LaZn3In (I4mm) / LDA / V/N 20 A^3/atom
Pt6AuSb (Fm-3m) / HSE06 / V/N 16 A^3/atom
Ni4AgSb (C2/m) / SOGGA11 / V/N 14 A^3/atom
V2MoCr (Fm-3m, No. 225), ε_[110] = +1.5%, uniaxial / HISS / V/N 13 A^3/atom
TaW2MoCo2 (Fmm2, No. 42) / rVV10 / V/N 15 A^3/atom
Sc2InN3 (Pmmm, No. 47) / r²SCAN / V/N 12 A^3/atom
A15 W, -1.5% biaxial strain parallel to (001) / GFN1-xTB (tight binding) / V/N 17 A^3/atom [observed: unstrained W (Pm-3n): volume = 16.42 Å³/atom (diffraction)]
VGa (P21/m, No. 11) / PBEsol / V/N 14 A^3/atom